{"formula": "TaSi7C8", "sg": "R3m", "case": "+1.6% uniaxial strain along [0001]", "xc": "PET-MAD-S 1.6 (machine-learned potential)", "volume [Å³ per atom]": 11}
{"formula": "ordered Sn0.75Ge0.25O2", "sg": "Cmmm", "case": "+1% uniaxial strain along [010]", "xc": "HSE06@PBE", "calculated band gap [eV]": 2.6}
{"formula": "InGa2AlS6", "sg": "R3", "xc": "revPBE+D3(BJ)", "mean electron mass [electron masses]": 0.12}
{"formula": "InTi2S4I", "sg": "P4/mmm", "xc": "r2SCAN", "density of states within about 0.2 eV of the Fermi level [states/eV per atom]": 0.753}
{"formula": "ordered Nb0.25Ta0.75Ge", "sg": "Pmmm", "case": "on the lattice of NbTa3Si4", "xc": "PBE", "density of states within about 0.2 eV of the Fermi level [states/eV per atom]": 0.421}
{"formula": "MgGa2S2Se2", "sg": "C2", "xc": "HSE06@PBE", "calculated smallest direct gap [eV]": 3.238}
{"formula": "PdAgCu2", "sg": "P4/mmm", "xc": "PBEsol", "volume [Å³ per atom]": 13}
{"formula": "Mo12Pt2AgAl", "sg": "P2/m", "case": "-3% biaxial strain in the (010) plane", "xc": "SCAN", "volume [Å³ per atom]": 15}
{"formula": "Li7NbO6", "sg": "R3", "xc": "PET-OMAD-S (machine-learned potential)", "elastic constant C44 [GPa]": 74.56, "Poisson's ratio (Hill average)": 0.239, "longitudinal speed of sound in a polycrystal [km/s]": 7.530, "transverse speed of sound in a polycrystal [km/s]": 4.407, "elastic Debye temperature [K]": 695.7}
{"formula": "BaGa2B2", "sg": "I4/mmm", "xc": "PBE", "energy of formation [eV per atom]": 0.3}
{"formula": "ordered Hf0.5Zr0.5O2", "sg": "P-4m2", "xc": "PBEsol+U", "calculated smallest direct gap [eV]": 4.312}
{"formula": "cubic CsPbCl3", "xc": "PET-OMAD-S (machine-learned potential)", "bulk modulus [GPa]": 25, "observed": "bulk modulus = 20.5 GPa (cubic perovskite, 323 K, adiabatic, from single-crystal constants, pulse ultrasonic elastic constants)"}
{"formula": "chalcopyrite MgSiN2", "sg": "I-42d", "xc": "PBEsol", "energy relative to the Pna21 structure [meV/atom]": 28.56}
{"formula": "SnPbSi2P2As2", "sg": "Cm", "xc": "r2SCAN", "energy of formation [eV per atom]": 0.1}
{"formula": "HfZrSi2S8", "sg": "I-4m2", "xc": "PBE0", "calculated band gap [eV]": 3.3}
{"formula": "BaSrPb2O6", "sg": "P4mm", "xc": "PBEsol", "energy of formation [eV per atom]": -1.7}
{"formula": "SrCaTi2O6", "sg": "P4/mmm", "xc": "r2SCAN", "mean electron mass [electron masses]": 0.60}
{"formula": "Hf2SnGeO8", "sg": "Immm", "case": "+1% biaxial strain in the (100) plane", "xc": "PBE0", "calculated band gap [eV]": 4.4}
{"formula": "Sc2WN2O2", "sg": "P-6m2", "xc": "PBEsol", "density [g/cm³]": 6.592, "mean distance to the nearest neighbour [Å]": 2.087, "lattice constant a [Å]": 3.247, "lattice constant c [Å]": 9.210, "mean distance from the W site to its 3 nearest neighbours [Å]": 1.875}
{"formula": "hexagonal La2O3", "sg": "P-3m1", "xc": "PBEsol", "elastic constant C33 [GPa]": 133.2, "elastic constant C44 [GPa]": 64.23}
{"formula": "GaTe", "sg": "R3m", "xc": "PET-MAD-S 1.6+D3(BJ) (machine-learned potential)", "volume [Å³ per atom]": 30, "observed": "GaTe (C2/m): volume = 29.94 Å³/atom (diffraction)"}
{"formula": "LaYS3", "sg": "P3m1", "case": "+1% uniaxial strain along [11-20], other dimensions held", "xc": "HSE06@PBE", "calculated band gap [eV]": 3.1, "observed": "unstrained LaYS3 (P21/m): band gap = 2.0 eV (at an unstated temperature)"}
{"formula": "cubic SrTiO3", "sg": "Pm-3m", "case": "-1% biaxial strain in the (001) plane", "xc": "PBE", "density [g/cm³]": 5.045, "mean distance to the nearest neighbour [Å]": 2.119, "shortest distance from Sr to its first shell of neighbours [Å]": 2.759, "longest distance from Sr to its first shell of neighbours [Å]": 2.782, "strain normal to the (001) plane [%]": 0.647, "observed": "unstrained SrTiO3 (Pm-3m): density = 5.13 g/cm³ (synthetic)"}
{"formula": "NaLiTa2O6", "sg": "R3", "xc": "r2SCAN", "calculated band gap [eV]": 3.8}